DFT results

SnO, 2D slab, uniaxially strained in-plane by +4%, normal to a shortest lattice vector, remaining dimensions unchanged; DFT-PBEsol; ionization potential: 5.46 eV
SnTe (R3̄m, no. 166), with the lattice vectors of GeTe; DFT (LDA) (remark: doubtful); density of states N(E) averaged over approximately EF ± 0.2 eV: 0.126 states/eV per atom
WCrO₆ (I4/mmm, no. 139), at a pressure of 7.5 GPa; DFT-PBE (remark: doubtful); density of states N(E) averaged over approximately EF ± 0.4 eV: 0.342 states/eV per atom
FeBr₃ (R3̄, no. 148), (0001) in-plane biaxial strain of +2.4%, no out-of-plane cell relaxation; rVV10; maximum spin magnetic moment on a single atom: 3.654 Bohr magnetons; E(ε) − E(0): 7.132 meV per atom; average in-plane stress (tensile positive): 1.325 GPa; vs expt.: unstrained FeBr3 (R-3): ordered moment 4.9 μB (single crystal, for Fe, 4.8 K, single-crystal neutron diffraction)
Ir (Fd-3m); DFT-r2SCAN (remark: without LO-TO splitting); maximum zone-center phonon frequency (no LO-TO splitting): 322 cm⁻¹
Cd4HgS5 (P63mc); PW91; theoretical lowest direct band-gap energy E_dir: 0.642 eV
Ge₃Si (P4̄m2, no. 115), +1.5% strain along the [100] axis, no transverse cell relaxation; DFT-PBE (remark: doubtful: the gap is so narrow that the bands may be crossed or inverted); theoretical bandgap energy: 0.02 eV
rock-salt ZrN (Fm-3m), +1.5% uniaxial strain along [001]; PET-OMAD-S (machine-learned potential); wavenumber of the lowest-lying optical phonon at the Brillouin zone centre (negative if imaginary): 460.8 cm⁻¹
SnMoSe4 (P-3m1), at 2 GPa; PBE+D3(BJ); length of lattice vector a: 3.477 angstrom; c: 24.28 angstrom; mass density: 6.931 g/cm³; average nearest-neighbor distance: 2.635 angstrom; minimum first-shell distance around Mo: 2.568 angstrom; d_max from Mo to its first coordination shell: 2.570 angstrom
θ-Al₂O₃, [010] axis strained uniaxially by -0.5%; PBE0; theoretical bandgap energy: 7.05 eV; vs expt.: unstrained Al2O3 (θ, C2/m): band gap 7.4 eV
MnNiAlSn (F-43m); PET-OMat-S (machine-learned potential) (remark: without LO-TO splitting); maximum zone-center phonon frequency (no LO-TO splitting): 249 cm⁻¹
HfVO₄ (Pmn2₁, no. 31); revTPSS (remark: doubtful: it includes the strain energy of another functional's geometry); E − E(I4̄m2): -10.67 meV per atom
face-centered cubic Tl, +3% shear, axes [001] and [110]; DFT (LDA); density of states N(E) averaged over approximately EF ± 0.2 eV: 0.516 states/eV per atom; Fermi-surface average of vF: 11.94 10⁵ m/s; E(ε) − E(0): 0.747 meV per atom; shear stress τ: 0.196 GPa
WMoS₄, 2D slab; DFT-r2SCAN; CBM depth below vacuum: 4.22 eV
LaAl6 (Pm-3m); DFT-r2SCAN; formation enthalpy: 0.48 eV atom⁻¹
Hf2W3N5 (P-6m2); PET-OMat-S (machine-learned potential); formation enthalpy: -0.73 eV atom⁻¹
NaAsSe2 (R-3m); PBEsol+D3(BJ); conduction-band effective mass: 0.15 m_e
alpha-NbPd₃, +2.4% biaxial strain parallel to (100); PET-OMat-S (machine-learned potential); mean atomic volume: 15.9 Å^3/atom; vs expt.: unstrained NbPd3 (I4/mmm): volume 14.90 Å³/atom (diffraction)
Sc₃LaO₆ (R3, no. 146); RPBE; bulk modulus B: 136 GPa
HfSnSe4 (P-3m1), +1.6% biaxial strain in the (0001) plane, other dimensions held; PBE+D3(BJ); average nearest-neighbor distance: 2.711 angstrom; minimum first-shell distance around Sn: 2.729 angstrom; d_max from Sn to its first coordination shell: 2.729 angstrom
ScInN2 (R-3m); DFT-PBE; wavenumber of the lowest-lying optical phonon at the Brillouin zone centre (negative if imaginary): 124.4 cm⁻¹
LaVSe4 (P2/m); PBE+D3(BJ); mean atomic volume: 24.4 Å^3/atom
GaAl₂N₃ (Cm, no. 8); DFT-r2SCAN; theoretical bandgap energy: 3.95 eV; vs expt.: GaAl2N3 (alloy, P63mc): band gap 4.87 eV (film, optical transmittance and reflectance)
MgGeO₂ (P4mm, no. 99); rev-vdW-DF2; mean atomic volume: 14.4 Å^3/atom